Calculated properties

formula	space group	case	method	remark	result	measured
zinc-blende AlP	-	-2% (001) biaxial strain	HSE06@PBE	-	calculated bandgap energy 2.13 eV	unstrained AlP (zincblende, F-43m): band gap 2.45 eV (298 K, indirect)
thenardite-type Ag2O4S	-	-3% biaxial (100) strain at constant perpendicular cell length	HSE06@PBE	-	calculated minimum direct band gap 3.330 eV	-
tantalum niobium nitride TaNbN2	P-6	-1.5% uniaxial deformation along [0001]	GGA-PBEsol	-	mean density of states in a window of roughly ±0.4 eV centred on EF 0.127 states/eV per atom	-
rhenium boride Re2B	I4/mcm	-	DFT-LDA	-	average volume per atom 11.2 Å^3/atom	-
NaBiS2	R-3m	-1.5% biaxial strain in the (0001) plane, other dimensions held	GGA-PBE	-	⟨dNN⟩ 2.854 Å; smallest first-neighbour distance of sodium 2.912 Å; d_max from Na to its first coordination shell 2.912 Å	-
trigonal Te	-	-1.5% uniaxial deformation along [11-20]	MACE-MPA-0+D3(BJ) (machine-learned potential)	doubtful: it relaxed to a cell whose proportions differ from the given one's by over 8%; without LO-TO splitting	highest-frequency Γ mode without LO–TO splitting 97 1/cm	unstrained Te (hexagonal (trigonal) tellurium, P3121): highest zone-centre phonon 141.1 cm⁻¹ (Raman)
zinc-blende InN	-	+3% (111) biaxial strain	GGA-PBE	-	calculated bandgap energy 0.00 eV	unstrained InN (zincblende, F-43m): band gap 0.61 eV (direct)
Nb-V compound NbV	Cmmm	+2.25% shear deformation between [100] and [001]	r²SCAN	-	mean density of states in a window of roughly ±0.2 eV centred on EF 1.506 states/eV per atom; mean Fermi speed 4.167 10⁵ m/s; total energy per atom referenced to zero strain 0.072 meV per atom; τ_shear 0.069 GPa	-
cesium lithium bismuth bromide Cs2LiBiBr6	P4/mmm	-	SevenNet-0 (machine-learned potential)	-	E_f -1.43 eV per atom	-
MoN2O2Y2	P-6m2	under an applied pressure of 2.5 GPa	PBE+U	-	calculated bandgap energy 0.00 eV	-
bismuth scandium oxide BiScO3	R-3c	-	GGA-PBE	-	lowest zone-center optical phonon frequency (negative if imaginary) -141.9 1/cm	-
scandium aluminum gallium antimonide Sc2AlGa3Sb6	Cm	under an applied pressure of 1.5 GPa	HSE	-	calculated bandgap energy 0.00 eV	-
YLuTa2O8	C2	-1.2% biaxial strain in the (001) plane	r²SCAN	-	electron band mass 1.53 m_0	-
Cd3In2GeO8	Cm	-2% uniaxial strain along [100]	GGA-PBE	-	hole effective mass (harmonic mean over directions) 4.001 m_0	-
yttrium scandium indium nitride YScInN3	I4mm	-	GGA-PBE	-	hole effective mass (harmonic mean over directions) 0.378 m_0; G_VRH 101.3 GPa; Young's modulus (Voigt–Reuss–Hill average) 251.6 GPa; elastic stiffness c11 322.9 GPa; elastic stiffness c12 61.50 GPa	-
beta-N4Si3	-	-	GGA-PBEsol	-	hole effective mass (harmonic mean over directions) 0.975 m_0	-
SnGeSSe	Pm	-	r2SCAN+rVV10	-	average volume per atom 24.3 Å^3/atom	-
MgIr2Al	Fm-3m	on the lattice of MgIr2Si	PET-OMat-S (machine-learned potential)	without LO-TO splitting	highest-frequency Γ mode without LO–TO splitting 375 1/cm	-
hexagonal BaCoO3	-	-1% (0001) biaxial strain	GGA-PBEsol	-	average volume per atom 12.7 Å^3/atom	unstrained BaCoO3 (P-6m2): volume 13.11 Å³/atom (diffraction)
S5Se3VW3	P3m1	+3% biaxial (0001) strain at constant perpendicular cell length	rev-vdW-DF2	-	⟨dNN⟩ 2.467 Å; smallest first-neighbour distance of vanadium 2.366 Å; d_max from V to its first coordination shell 2.522 Å	-
BiGeS4Sb	I-4m2	-	GGA-PBEsol	-	density ρ 5.398 g/cm3; ⟨dNN⟩ 2.691 Å; lattice parameter a 5.481 Å; lattice parameter c 10.89 Å; d_avg (S site to first-shell neighbours) 2.735 Å	-
cadmium magnesium telluride CdMgTe2	P3m1	-	GGA-PBEsol	-	electron band mass 0.11 m_0	-
WHfS4	-	sheet, on the lattice of WMoS4	GGA-PBEsol	-	⟨dNN⟩ 2.408 Å; distance between the outermost atomic planes 3.339 Å; mean distance d_avg of the 6 nearest atoms from the Hf site 2.473 Å	-
indium telluride InTe	-	ultrathin sheet, both in-plane lattice constants changed by -2%	DFT-LDA	-	lowest zone-center optical phonon frequency (negative if imaginary) 31.44 1/cm	-
TaZn3	Pm-3m	-	r²SCAN	-	mean density of states in a window of roughly ±0.2 eV centred on EF 0.299 states/eV per atom; mean Fermi speed 6.158 10⁵ m/s	-
Ga4PAs3	Pmm2	-	r²SCAN	-	average volume per atom 22.1 Å^3/atom	-
ZnGeN2	R-3m	+1.5% biaxial strain in the (10-10) plane, other dimensions held	GGA-PBEsol	-	⟨dNN⟩ 2.083 Å; smallest first-neighbour distance of nitrogen 2.031 Å; d_max from N to its first coordination shell 2.244 Å	-
Tl2SnCl6	Fm-3m	-	r²SCAN	-	average volume per atom 27.9 Å^3/atom	volume 27.53 Å³/atom (diffraction)
lithium sodium fluoride Li4NaF5	I4/mmm	+2.25% shear deformation between [001] and [100]	GGA-PBEsol	-	electron band mass 0.83 m_0	-
potassium sodium tantalum oxide KNaTa2O6	P4/mmm	+2.4% (110) biaxial strain	GGA-PBE	-	total energy per atom referenced to zero strain 15.87 meV per atom; mean in-plane stress (negative in compression) 8.186 GPa	-
corundum-type In2O3	R-3c	+3.6% biaxial (0001) strain at constant perpendicular cell length	GGA-PBE	-	electron band mass 0.10 m_0	unstrained In2O3 (cubic, Ia-3): electron mass 0.3 m_e
HgZnSeTe	P3m1	-	Stillinger-Weber (force field)	-	lowest zone-center optical phonon frequency (negative if imaginary) 56.52 1/cm	-